According to DFT-r2SCAN, monoclinic NbP5O15 [No. 5] has a volume of 14 Å³/atom.
When WSF4 (Pca21) is measured, the volume is 18.40 Å³/atom (diffraction). According to r2SCAN+D4, WSF4 [I4mm] has a volume of 18 Å³/atom.
At the DFT-r2SCAN level, cubic CsCaCoH6 [No. 216] shows a volume of 13 Å³/atom.
According to DFT-r2SCAN, monoclinic La5YF18 [No. 5] has a volume of 13 Å³/atom.
According to r2SCAN+rVV10, tetragonal Ta2ReTe2 [No. 139] has a volume of 22 Å³/atom.
According to r2SCAN+rVV10, NbO2F [P4/mmm] has a volume of 15 Å³/atom.
According to DFT-r2SCAN, tetragonal Pd2CdH2 [No. 139] has a volume of 11 Å³/atom.
According to DFT-r2SCAN, LiYC [Cmcm] has a volume of 15 Å³/atom.